Calculated properties

* LuCuMgAs2 (space group P3m1): r2SCAN volume 20 A^3/atom
* Ga2AlN3 (space group Cmc21), uniaxial strain ε = -3% along [001]: PBEsol volume 11 A^3/atom
* NiAs-type SnIr (space group P63/mmc), at 3 GPa: SG4 volume 19 A^3/atom [experiment: SnIr (P63/mmc) at ambient pressure: volume = 19.05 Å³/atom (diffraction)]
* PbCa3Se4 (space group Imma): PBEsol volume 26 A^3/atom
* Co4TiZrSc2 (space group P4/mmm): r2SCAN+rVV10 (remark: doubtful) volume 15 A^3/atom
* GaAlSe3 (space group Pmm2): PBEsol volume 25 A^3/atom
* CdPb6STe6 (space group R3m), +0.5% biaxial strain parallel to (0001): GFN1-xTB (tight binding) volume 29 A^3/atom
* ZnHg2STe2 (space group I-4m2): PET-MAD-S 1.6 (machine-learned potential) volume 30 A^3/atom
* W2Ti2HfN5 (space group R3m): PBEsol volume 10 A^3/atom
* KMg4Bi3 (space group P4/mmm): PBEsol volume 31 A^3/atom
* UNi4In (space group F-43m): r2SCAN (remark: doubtful) volume 14 A^3/atom
* AgCo (space group P3m1): PBEsol volume 14 A^3/atom
* CoTe (space group I4/m): SevenNet-l3i5 (machine-learned potential) volume 19 A^3/atom
* Sn5Se6 (space group R-3m): vdW-DF-cx volume 27 A^3/atom
* Pd3GeSe5 (space group R3): r2SCAN-L volume 21 A^3/atom
* TiSe (space group Pnma): PBEsol volume 17 A^3/atom [experiment: volume = 17.56 Å³/atom (diffraction)]